DFT results

L10 CoNi; r2SCAN; resistivity times mean free path 6.5 10⁻¹⁶ Ω m²; resistivity times mean free path, along the best axis 6.1 10⁻¹⁶ Ω m²; resistivity times mean free path, along the worst axis 7.4 10⁻¹⁶ Ω m²; spin polarisation of the current, negative for the minority spin 44 %
La2WO6 [P31c], (0001) surface; r2SCAN (remark: perhaps lowered by a distortion); surface energy 1.96 J/m²
Li2CuVSe4 [P-42m]; r2SCAN; formation energy -0.94 eV per atom
Ba3Al2Si3 [R32]; vdW-DF3-opt2; volume 30.5 Å³ per atom
Zn3ZrTi2N6 [Pna21]; r2SCANh; static dielectric constant 14.0
ZrTi2N4 [Fd-3m]; r2SCANh; calculated band gap 1.06 eV
TbCu3FeTi3O12 [R-3], temperature: 300; Boltzmann equation in PET-OMat, on a structure that the potential relaxed and DFT didn't (remark: without scattering by spins); lattice thermal conductivity along b at 300 K by the Boltzmann equation in a learned potential 3.01 W/(m K); lattice thermal conductivity along c at 300 K by the Boltzmann equation in a learned potential 3.01 W/(m K)
TaSi2 [I4/mmm]; r2SCAN; bulk modulus 192 GPa; vs experimental value: TaSi2 (P6422): bulk modulus 192.5 GPa (295 K, resonant ultrasound spectroscopy)
Zr4TiAlSi2N [C2/m]; r2SCAN; magnetic moment 0.00 μB per atom
lead fluorosilicate (PbSiF6) [C2/c]; r2SCAN+rVV10; formation energy -3.20 eV per atom
GaGe2P [I-42d]; r2SCAN; formation energy -0.07 eV per atom
Y4CuGa12 [Im-3m]; r2SCAN, for the best-conducting or the mean polarisation; energy of the lowest plasmon for the best-conducting or the mean polarisation 14.26 eV
HgGaAlSiAs4 [I-4], temperature: 300, grain: 50; r2SCAN+rVV10; lattice thermal conductivity in its best direction at 300 K by the Boltzmann equation in r2SCAN 7.16 W/(m K); mean lattice thermal conductivity with one isotope of each element at 300 K by the Boltzmann equation in r2SCAN 7.00 W/(m K); share of the heat-carrying phonons' scattering that is by four-phonon collisions at 300 K by the Boltzmann equation in r2SCAN 20.2 %; free path beyond which half of the heat is carried at 300 K by the Boltzmann equation in r2SCAN 129.8 nm; lattice thermal conductivity along a at 300 K by the Boltzmann equation in r2SCAN 7.16 W/(m K); lattice thermal conductivity along b at 300 K by the Boltzmann equation in r2SCAN 7.16 W/(m K)
K4Sr3Bi(CO3)4SF3 [Pmm2]; HSE06; calculated band gap 2.77 eV
CoNi3Be5 [I4mm]; r2SCAN; formation energy -0.39 eV per atom
La3Tm [Pm-3m]; r2SCAN; volume 35.4 Å³ per atom